Calculated properties

GGA-PBEsol predicts that Fe5Si3 [Im-3m] has a volume of 10 Å³ per atom. Measurements on Fe5Si3 (P63/mcm) find a volume of 11.58 Å³/atom (diffraction).

SevenNet-0 (machine-learned potential) gives BaCa3Mg4Bi8 [I4mm] a formation energy of -0.6 eV per atom.

r2SCAN+SOC predicts that the (101) surface of Ba5Mg4In4 [C2/m] (9.4 Å film) (remark: doubtful: the cells may differ in a second way, such as a distortion that only some of them made, so their differences needn't come from the stated change) has a work function of 2.3 eV.

MACE-MPA-0 (machine-learned potential) predicts that the (111) surface of Ni6BSn2 [Fm-3m] (17.4 Å film) has a surface energy of 1.3 J/m².